r2SCAN, Reuss's bound at 300 K gives Sc2ZrTe4 (C2/m) a r2SCAN-calculated K_Reuss at room temperature of 48.8 GPa.
r2SCAN+U predicts that Mn₃(SeO₃)₄ (#14) has a B0 of 54 GPa.
r2SCAN+rVV10 predicts that La₂SnTe (#15) has a net magnetic moment μ of 0.00 μB/atom.
r2SCAN meta-GGA predicts that the (3-2-12) facet of Sr₆ScAl(BO₃)₆ (#148) has a surface energy per unit area of 1.07 J/m^2.
r2SCAN meta-GGA gives La₂Ni₃ZnSi₄ (#115) an atomic volume of 16.7 A^3/atom.
r2SCAN meta-GGA predicts that Ca₃Ag₂In₉ (#71) has a calculated band gap Eg of 0.00 eV.
Boltzmann equation in r2SCAN+rVV10, with S's mass set to 79 gives orthorhombic PdS₂ (#61) (temperature: 300, mass of: S, mass: 79.0) a Tr(κph)/3 at room temperature from the phonon Boltzmann equation at the r2SCAN level, with one atomic species assigned a different mass of 16.36 W m⁻¹ K⁻¹, a r2SCAN Boltzmann-transport lattice thermal conductivity κl along the best-conducting direction at room temperature after mass substitution on one element of 26.09 W m⁻¹ K⁻¹, a lattice thermal conductivity along the least conductive direction at room temperature (BTE, r2SCAN, one element's atomic mass modified) of 1.70 W m⁻¹ K⁻¹, a lattice thermal conductivity anisotropy κ_max/κ_min at room temperature with one element's mass changed (BTE, r2SCAN) of 15.35, an isotopically pure average lattice thermal conductivity at room temperature (r2SCAN, BTE, one element's mass changed) of 16.76 W m⁻¹ K⁻¹ and an average frequency-normalised phonon broadening at room temperature from Boltzmann transport in r2SCAN with a modified mass for one element of 0.64 %.
r2SCAN with independent particles and HSE06's gap, at long wavelengths predicts that scheelite-type LiYMo₂O₈ (#82) has a long-wavelength birefringence in the independent-particle approximation of 0.072 and a n(0) (IPA) of 2.10.
Meep, on r2SCAN+rVV10 gives NdSbTe (#129) a 248 nm extinction ratio as a wire-grid polarizer of 33.5 dB and a wire-grid transmittance T at λ = 248 nm of 47 %.
r2SCAN meta-GGA gives Zr₂Be₂Zn (#65) a ρ of 5.70 g/cm3, a signed distance to the hull of all other phases (positive above) of -2 meV atom⁻¹, an E_coh of 4.34 eV per atom and a density of states at the Fermi level of 0.49 per eV per atom.
HSE06 hybrid DFT gives Ho₂TeSe₂ (#70) (remark: 4f moments left out) a net magnetic moment μ of 0.00 μB/atom.
r2SCAN meta-GGA gives YMn₄Al₈ (#139) a ρ of 4.33 g/cm3, a signed distance to the hull of all other phases (positive above) of -9 meV atom⁻¹, an E_coh of 3.89 eV per atom and a density of states at the Fermi level of 0.30 per eV per atom.
r2SCAN meta-GGA gives 2H-TaTe₂ (#194) a plasma frequency anisotropy ωp,mid/ωp,max along the principal axes of 1, a flat-surface absorptance averaged over the solar spectrum of 66 %, a T_vis (daylight, 10 nm thick film) of 44 %, a negative of the ratio of the real to the imaginary part of the permittivity at 633 nm of 0.00, a R(633 nm) of 34 % and a polarization contrast in reflectance at 633 nm of 7 points.
QSGW predicts that wurtzite-derived Zn₃MoN₄ has a smallest direct gap from quasiparticle self-consistent GW of 4.11 eV.
r2SCAN meta-GGA gives SmFeCo (Imma) a ρ of 8.86 g/cm3 and a density of states at the Fermi level of 0.59 per eV per atom.
a thermal average over PBEsol's bands (fitted to HSE06's) predicts that TlSbO3 (R-3) has a m*h,cond (HSE06 bands) of 0.891 m₀.
r2SCAN meta-GGA gives Al₂Te₃ (#9) a net magnetic moment μ of 0.00 μB/atom.
r2SCAN meta-GGA gives ZnBeTe₂ (#115) a phononic thermal conductivity κph parallel to the crystallographic a axis at room temperature from the BTE at the r2SCAN level of 21.24 W m⁻¹ K⁻¹, a lattice contribution to the thermal conductivity along b at room temperature (Boltzmann transport, r2SCAN meta-GGA) of 21.24 W m⁻¹ K⁻¹, a κL along c at room temperature (r2SCAN-BTE) of 17.65 W m⁻¹ K⁻¹, a phonon mean free path at 50% cumulative lattice thermal conductivity at room temperature (BTE, r2SCAN) of 109.3 nm, a r2SCAN-BTE orientationally averaged lattice thermal conductivity at room temperature in the isotopically pure limit of 21.99 W m⁻¹ K⁻¹ and a four-phonon contribution to the total scattering rate of heat-carrying phonons at room temperature (BTE, r2SCAN) of 11.1 %.
Meep, on r2SCAN+rVV10 predicts that ZnSnBi2 (I-42d) has a 193 nm extinction ratio as a wire-grid polarizer of 9.0 dB and a wire-grid transmittance T at λ = 193 nm of 26 %.
HSE06 hybrid DFT gives Ba₃BiN (#194) an atomic volume of 34.4 A^3/atom.
r2SCAN+rVV10, harmonic gives Ba2TeO5 (Pnma) (element: Te) a r2SCAN frequency of the lowest optical mode at Γ (negative values denote imaginary frequencies) of 47 cm^-1, a max. phonon frequency at q = 0 (r2SCAN, without NAC) of 730 cm^-1, a lowest phonon frequency at cell-doubling wave vectors from r2SCAN (negative values denote imaginary modes) of 37 cm^-1, a phonon ω_min (r2SCAN, negative if imaginary, else 0) of 0 cm^-1, an ω_max (r2SCAN) of 737 cm^-1 and a r²SCAN mean phonon frequency of 306 cm^-1.
r2SCAN+U gives CaMn₄O₈ (#14) a G-modulus of 70 GPa and a Young's modulus of 177 GPa.
r2SCAN meta-GGA gives TaMoBeB (#38) a ρ of 10.85 g/cm3, a signed distance to the hull of all other phases (positive above) of 14 meV atom⁻¹, an E_coh of 6.49 eV per atom and a density of states at the Fermi level of 0.13 per eV per atom.
HSE06 hybrid DFT gives Lu₄Zr₃O₁₂ (#2) a calculated band gap Eg of 5.84 eV.
Boltzmann equation in r2SCAN gives Ga₃O₃(AsO₄) (#160) a wave-like tunneling fraction of the lattice thermal conductivity at room temperature from the Boltzmann transport equation with r2SCAN of 8.41 %, a lattice thermal conductivity anisotropy ratio κ_max/κ_min at room temperature (BTE, r2SCAN) of 1.05, a smallest principal value of the lattice thermal conductivity tensor at room temperature from the Boltzmann transport equation with r²SCAN of 4.91 W m⁻¹ K⁻¹, a r2SCAN Boltzmann-equation mean phonon linewidth relative to frequency at room temperature of 3.38 % and an isotropic average of the lattice thermal conductivity tensor at room temperature (Boltzmann transport, r2SCAN meta-GGA) of 4.99 W m⁻¹ K⁻¹.
HSE06 hybrid DFT predicts that YSbO₄ (#2) (temperature: 300) has a component of the lattice thermal conductivity tensor along c at room temperature (DFT-HSE06, BTE) of 4.37 W m⁻¹ K⁻¹.
r2SCAN meta-GGA gives the (01-12) facet of 3R-CuInO₂ a surface energy per unit area of 0.80 J/m^2.
r2SCAN meta-GGA predicts that the (010) facet of In₂AlP₃ (#44) has an ionisation energy of 5.49 eV.
r2SCAN meta-GGA gives U2Ir3Ga (P63/mmc) a G-modulus of 74 GPa and a Young's modulus of 197 GPa.
AMSET without the carriers' screening of phonons (r2SCAN's bands fitted to HSE06's, with spin-orbit coupling) predicts that CaCd₂O₃ (#71) has a polar optical phonon (POP) fraction of intrinsic hole scattering at 900 K of 98 %, an AMSET p-type PF_best/PF_worst at 900 K and the optimal doping for the best axis of 4.7, an AMSET best-axis power factor S²σ at optimal hole doping at 900 K of 23.4 μW/(cm K²), an AMSET-predicted p-type electrical conductivity at a carrier density of 10¹⁹ cm⁻³ and T = 900 K of 2 S/cm and an AMSET-calculated mobility at 900 K for a hole concentration of 10¹⁹ cm⁻³ of 1 cm² V⁻¹ s⁻¹.
r2SCAN+U predicts that TiV₂O₄ (#74) has a site magnetic moment (max.) of 2.11 μ_B, a saturation magnetisation μ_0M_s of 0.00 T and a magnetic energy difference ΔE = E_other − EFM (lowest-energy other order) of -212.9 meV per magnetic atom.
DD-RSH-CAM with spin-orbit coupling predicts that wurtzite-derived Zn₂PN₃ has a calculated band gap Eg of 4.77 eV. When it is measured, the band gap is 3.8 eV (powder, 295 K, diffuse reflectance).